Calculated properties

| Crystal | Symmetry | System | Method | Result | experiment |
|---|---|---|---|---|---|
| NbLi2NaO4 | #121 | - | HSE06 | net spin moment 0.0 Bohr magnetons per atom | - |
| BaLaTe2 | P63/mmc | - | PBE | enthalpy of formation -1.7 eV atom⁻¹ | - |
| barium thorate (BaThO3) | #167 | - | r2SCAN | ρ_calc 7.54 g/cm^3; formation energy with respect to competing phases 18 meV per atom; cohesive energy per atom 6.90 eV atom⁻¹ | BaThO3 (perovskite type): density = 7.68 g/cm³ (X-ray cell volume) |
| HgBaO2 | #166 | - | HSEsol | net spin moment 0.0 Bohr magnetons per atom | - |
| MnCr2O6 | P21 | - | r2SCAN+U | ρ_calc 5.04 g/cm^3; total DOS at the Fermi energy 0.123 per eV per atom | - |
| RhCs4SbCl12 | #123 | - | r2SCAN+rVV10 | net spin moment 0.0 Bohr magnetons per atom | - |
| half-Heusler IrHfSb | #216 | - | HSE06 | calculated E_g^dir 1.69 eV | - |
| TiZnNa2O4 | #1 | - | DD-r2SCANH with spin-orbit coupling | energy by which the lowest direct gap exceeds the band gap with the DD-r2SCANH functional 0.21 eV | - |
| zirconium nitride chloride (ZrNCl) | #129 | - | r2SCAN+rVV10 | mean atomic volume 17 Å³ per atom | ZrNCl (R-3m): volume = 17.29 Å³/atom (diffraction) |
| EuRe2O8 | P-3m1 | - | r2SCAN+rVV10 | ρ_calc 6.19 g/cm^3; formation energy with respect to competing phases -7 meV per atom; cohesive energy per atom 5.90 eV atom⁻¹ | - |
| MgAl2Te4 | I-4 | - | r2SCAN | net spin moment 0.0 Bohr magnetons per atom | - |
| AlNiSc | #189 | without spin polarization | r2SCAN | enthalpy of formation -0.6 eV atom⁻¹ | - |
| VCo2O4 | #160 | - | a learned potential, which relaxed it where DFT didn't | MLIP-relaxed volume 10.38 Å³ per atom; formation energy of the structure optimised solely with a machine-learnt potential -1.781 eV atom⁻¹; distance to the convex hull for the structure optimised solely with a machine-learnt potential 53 meV per atom | - |
| BiPt2La2 | #127 | - | PBE | net spin moment 0.0 Bohr magnetons per atom | - |
| TiMgN2 | #166 | - | HSE06 | calculated E_g^dir 2.59 eV; ρ_calc 4.30 g/cm^3; formation energy with respect to competing phases -122 meV per atom | - |
| ThS2I2 | #12 | - | r2SCAN+rVV10 | ρ_calc 4.94 g/cm^3; formation energy with respect to competing phases 31 meV per atom | - |
| Zr2ScH5 | #156 | - | r2SCAN | net spin moment 0.0 Bohr magnetons per atom | - |
| PbTcO4 | I41/a | - | r2SCAN | mean atomic volume 15 Å³ per atom | - |
| VNa3O3Se | #161 | - | r2SCAN | net spin moment 0.0 Bohr magnetons per atom | - |
| NbTlF6 | #225 | - | r2SCAN+U | net spin moment 0.0 Bohr magnetons per atom | - |
| Ti2Fe2Sr4O11 | #65 | - | r2SCAN+U | net spin moment 0.0 Bohr magnetons per atom | - |
| Ag2SiP2 | I-42d | - | r2SCAN | mean atomic volume 18 Å³ per atom | - |
| LiYRh2 | Fm-3m | - | PBE | ρ_calc 7.53 g/cm^3; formation energy with respect to competing phases 95 meV per atom; cohesive energy per atom 4.77 eV atom⁻¹; total DOS at the Fermi energy 0.43 per eV per atom | - |
| potassium ferrite (KFeO2) | #92 | - | r2SCAN+U | net spin moment 0.0 Bohr magnetons per atom | - |